Computed values

PBE run on KW3O9 in #183, +2.4% uniaxial strain parallel to [0001] finished: cell parameter a = 7.452 Å, c-axis lattice parameter = 3.940 Å, crystal density = 6.438 g/cm^3, ⟨dNN⟩ = 2.041 Å, distance from tungsten to the closest atom in its first coordination shell = 1.929 Å, longest center-to-vertex distance in the W coordination polyhedron = 1.976 Å
PBE run on SnGe2Si3N8 in #6, under biaxial strain of -1.2% in the (010) plane finished: cell parameter a = 7.767 Å, b-axis lattice constant = 3.082 Å, c-axis lattice parameter = 7.900 Å, crystal density = 4.574 g/cm^3, ⟨dNN⟩ = 1.786 Å, distance from tin to the closest atom in its first coordination shell = 1.975 Å
PBE+U run on Gd3Cu4Ga7 in #12 finished: cell parameter a = 15.70 Å, b-axis lattice constant = 4.229 Å, c-axis lattice parameter = 9.531 Å, conventional unit cell angle β = 127.3 deg
PBEsol run on L21 MnFe2Si finished: cell parameter a = 5.520 Å, crystal density = 7.688 g/cm^3, ⟨dNN⟩ = 2.390 Å, distance from silicon to the closest atom in its first coordination shell = 2.390 Å, longest center-to-vertex distance in the Si coordination polyhedron = 2.390 Å [observed: a = 5.671 Å (experiment)]